DFT (r2SCAN) gives amorphous Si0.6Nd0.4O1.8 on 4H-SiC (remark: a learned potential made the glass) an insulator density of 4.21 g/cm^3 and an electronic contribution to the insulator's dielectric constant of 2.89. r2SCAN+rVV10 predicts that orthorhombic RuAs$_{2}$(010) on inverse perovskite K$_{3}$AuO(110) has an ideal work of separation of 0.519 J/m², a shortest distance across the interface of 3.34 Å and an interface dipole potential of 3.06 eV. r2SCAN+rVV10 gives trigonal TiSe$_{2}$(0001) on trigonal MgI$_{2}$(0001) (remark: this method failed a lab check: work of separation) an ideal work of separation of 0.209 J/m². r2SCAN+rVV10 gives F-43m BAs(111)B on I41/amd ZrSiO4(100) an ideal work of separation of 0.919 J/m², a shortest distance across the interface of 1.35 Å and an interface dipole potential of 1.20 eV. DFT (r2SCAN) gives Zr$_{2}$AlB$_{2}$ (#187) a shear modulus G of 116 GPa and a Young's modulus (Y) of 277 GPa. r2SCAN+rVV10 with HSE06 band edges gives TiO$_{2}$(101) (I4$_{1}$/amd) on a trigonal ZrSe$_{2}$(0001) substrate a ΔE$_{v}$ (TiO$_{2}$ relative to ZrSe$_{2}$) of -2.45 eV and a ΔE$_{c}$ (TiO$_{2}$ relative to ZrSe$_{2}$) of 0.300 eV. r2SCAN+rVV10 with HSE06 band edges predicts that PtTeS on MoTe2 (remark: unreliable, as it has next to no gap; this method failed a lab check: barrier for holes) has a ΔE$_{v}$ (MoTe$_{2}$ relative to PtTeS) of 1.02 eV. DFT (r2SCAN) predicts that V$_{3}$CoB$_{4}$ (#25) (partner: MgO(001), face: (0 0 1)) has a work of adhesion to MgO(001) (r2SCAN) of 2.40 J/m² and a r2SCAN ratio of work of adhesion on MgO(001) to work of cohesion of 0.44. r2SCAN+rVV10 gives β-Si3N4 (P63/m) a magnetization M of 0.00 μB per atom. DFT (r2SCAN) gives the (10$\bar{2}$) facet of NbV$_{2}$W$_{7}$ (#10) a surface energy of 3.58 J/m². DFT (PBEsol) gives keatite (SiO$_{2}$) an average volume per atom of 14.4 Å3/atom. In experiments on it, the volume is 13.22 Å³/atom (293 K, diffraction). DFT (r2SCAN) gives BaLaFe$_{2}$O$_{5}$ (#123) a B$_{0}$ of 143 GPa. DFT (r2SCAN) gives amorphous SiO2/HfO2 with an oxide layer of 75% Sc and 25% Cs (remark: a learned potential made the glass) a V$_{t}$ shift of -0.536 V, an added thickness of 2.58 Å and an energy relative to the crystalline oxide, normalised per cation of -0.373 eV. r2SCAN+rVV10 with HSE06 band edges predicts that the hexagonal TaB$_{2}$(0001)/tetragonal ZnSiAs$_{2}$(101) interface (remark: this method failed a lab check: a barrier's change between two metals on one substrate) has an n-type Schottky barrier of 1.24 eV and a p-type Schottky barrier of 0.456 eV. r2SCAN+rVV10 with HSE06 band edges predicts that Pd(001) on a baddeleyite-structured HfO$_{2}$(001) substrate has an n-type Schottky barrier of 2.27 eV. r2SCAN+rVV10 with HSE06 band edges gives matlockite-type PbBrF(001) on a tetragonal AuI(001) substrate a ΔE$_{v}$ (PbBrF relative to AuI) of -2.05 eV and a ΔE$_{c}$ (PbBrF relative to AuI) of -0.894 eV. r2SCAN+rVV10 with HSE06 band edges predicts that cubic GaSb(110) on a rhombohedral RbTmO$_{2}$(10$\bar{1}$4) substrate (remark: 4f levels left out) has a ΔE$_{v}$ (GaSb relative to RbTmO$_{2}$) of 2.50 eV and a ΔE$_{c}$ (GaSb relative to RbTmO$_{2}$) of -2.00 eV. r2SCAN+rVV10 with HSE06 band edges predicts that Fm-3m Ag(100) on R-3c Al2O3(0001), fit 4 (remark: this method failed a lab check: a barrier's change between two metals on one substrate) has an n-type Schottky barrier of 5.09 eV and a p-type Schottky barrier of 3.11 eV. Experimentally, Ag on Al2O3 has a Schottky barrier for electrons of 2.71 eV (film, 77 K, 2.5 nm thermally grown AlOx tunnel barrier, Fowler-Nordheim tunnelling onset). r2SCAN+rVV10 with HSE06 band edges gives cubic NaF(100) on a cubic CdSe(100) substrate, coincidence cell 2 a ΔE$_{v}$ (NaF relative to CdSe) of -3.60 eV and a ΔE$_{c}$ (NaF relative to CdSe) of 3.85 eV. r2SCAN+rVV10 with HSE06 band edges predicts that cubic GaAs(111)B on a rhombohedral TlErS$_{2}$(0001) substrate (remark: 4f levels left out) has a ΔE$_{v}$ (GaAs relative to TlErS$_{2}$) of 1.43 eV and a ΔE$_{c}$ (GaAs relative to TlErS$_{2}$) of 0.919 eV. r2SCAN+rVV10 with HSE06 band edges predicts that cubic GaAs(110) on an orthorhombic ScAlN$_{2}$(010) [wurtzite (10-10)] substrate, coincidence cell 2 has a ΔE$_{v}$ (GaAs relative to ScAlN$_{2}$) of 2.10 eV and a ΔE$_{c}$ (GaAs relative to ScAlN$_{2}$) of -0.799 eV. r2SCAN+rVV10 with HSE06 band edges gives cubic Li$_{2}$Se(111) on a cubic CuI(111)B substrate, coincidence cell 3 a ΔE$_{v}$ (Li$_{2}$Se relative to CuI) of -0.261 eV and a ΔE$_{c}$ (Li$_{2}$Se relative to CuI) of 0.860 eV. r2SCAN+rVV10 gives P-3m1 HfS2(0001) on F-43m BeSe(111)A an ideal work of separation of 0.396 J/m², a shortest distance across the interface of 2.33 Å and an interface dipole potential of -0.0965 eV. r2SCAN+rVV10 with HSE06 band edges gives monoclinic Ta$_{2}$O$_{5}$(100) on a rhombohedral NaBiO$_{3}$(0001) substrate a ΔE$_{v}$ (Ta$_{2}$O$_{5}$ relative to NaBiO$_{3}$) of 0.258 eV and a ΔE$_{c}$ (Ta$_{2}$O$_{5}$ relative to NaBiO$_{3}$) of 2.31 eV. r2SCAN+rVV10 with HSE06 band edges predicts that cubic LiCl(100) on an orthorhombic LaAsTe(001) substrate has a ΔE$_{v}$ (LiCl relative to LaAsTe) of -3.98 eV and a ΔE$_{c}$ (LiCl relative to LaAsTe) of 3.46 eV. DFT (r2SCAN) predicts that Hf10NiSnSb4 (I422) (remark: the crystal is unstable) has an exothermicity of the reaction with Mg(s) of 0.54 eV per Mg atom. r2SCAN+rVV10 gives Fm-3m KF(100) on P4/nmm SnO(001) an ideal work of separation of 0.164 J/m², a shortest distance across the interface of 3.85 Å and an interface dipole potential of -0.238 eV. r2SCAN+rVV10 with HSE06 band edges predicts that orthorhombic perovskite NaMgF$_{3}$(001) on an orthorhombic CaTiO$_{3}$(001) substrate, coincidence cell 2 has a ΔE$_{v}$ (NaMgF$_{3}$ relative to CaTiO$_{3}$) of -2.99 eV and a ΔE$_{c}$ (NaMgF$_{3}$ relative to CaTiO$_{3}$) of 2.69 eV. DFT (r2SCAN) gives Al in Cu at 550 K a grain boundary segregation free energy of -0.135 eV, a lowest site segregation energy ΔE$_{seg}$ of -0.232 eV and a volume change per dissolved impurity atom of 2.64 Å³. r2SCAN+rVV10 with HSE06 band edges gives F-43m AlSb(110) on P213 FeSi(110) a ΔE$_{v}$ (AlSb relative to FeSi) of -0.0409 eV and a ΔE$_{c}$ (AlSb relative to FeSi) of 0.0576 eV. r2SCAN+rVV10 predicts that orthorhombic Hf$_{3}$AlN(010) on cubic CaO(100) (remark: this method failed a lab check: work of separation) has an ideal work of separation of 1.71 J/m². r2SCAN+rVV10 with HSE06 band edges gives cubic CaSe(100) on an orthorhombic ScAlN$_{2}$(110) [wurtzite (10-10)] substrate a ΔE$_{v}$ (CaSe relative to ScAlN$_{2}$) of 0.852 eV and a ΔE$_{c}$ (CaSe relative to ScAlN$_{2}$) of -0.511 eV.